Computed values

When hexagonal TlGaSeTe (P-6m2) is calculated with PBE+D3(BJ), the volume is 30.2 Å³/atom.
When tetragonal vanadium trialuminide (VAl3) (I4/mmm) (constrained to the NbAl3 lattice) is calculated with rSCAN, the density of states within about 0.2 eV of the Fermi level is 0.176 states/eV per atom and the mean Fermi velocity is 2.165 10⁵ m/s.
When B1 zirconium nitride ((001) biaxial strain, ε = +2.4%) is calculated with AM05, the density of states within about 0.2 eV of the Fermi level is 0.338 states/eV per atom, the mean Fermi velocity is 9.887 10⁵ m/s, the energy relative to the unstrained cell is 25.10 meV/atom and the mean in-plane stress, positive in tension is 13.50 GPa.
When trigonal selenium (Se) (P3121) is calculated with RPBE+D3 (remark: doubtful: it relaxed to a cell whose proportions differ from the given one's by over 8%), the computed band gap is 0.86 eV. Experimentally, Se (hexagonal selenium, P3121) has a band gap of 1.8 eV (quoted experimental value).
We ran r²SCAN on HfZrTi2O8 (Pmmm) and found that its volume is 11.6 Å³/atom.
When Ta2RuCo (P4/mmm) is calculated with PBEsol (remark: not the ground state), the lattice constant a is 3.022 Å, the lattice constant c is 6.452 Å, the density is 14.71 g/cm³ and the mean distance to the nearest neighbour is 2.658 Å.
We ran PET-MAD-S 1.6 (machine-learned potential) on trigonal CuIn (P3m1) (remark: doubtful: it relaxed to a cell whose proportions differ from the given one's by over 8%) and found that its volume is 18.3 Å³/atom.
When rhombohedral CdPtBr6 (R-3m) is calculated with PET-MAD-S 1.6+D3(BJ) (machine-learned potential), the energy of formation is -0.76 eV/atom.
We ran PBE+U on orthorhombic Sr3MgNi4O8 (Pmmm) and found that its energy of formation is -1.86 eV/atom.
We ran GLLB-SC on MgZnSe2 (Cm) (+1.2% uniaxial strain along [001]) and found that its hole mass (harmonic mean over directions) is 0.466 m_e.
We ran PBEsol on NbN (Fm-3m) (on the lattice of HfN) and found that its density of states within about 0.2 eV of the Fermi level is 0.547 states/eV per atom.
When hexagonal ordered Ta0.5Nb0.5Co2 (P-6m2) is calculated with PET-OMat-S (machine-learned potential), the shear modulus (Hill average) is 98.00 GPa, the Young's modulus (Hill average) is 254.1 GPa, the elastic constant C11 is 369.8 GPa, the elastic constant C12 is 138.7 GPa, the elastic constant C13 is 126.9 GPa and the elastic constant C33 is 348.8 GPa.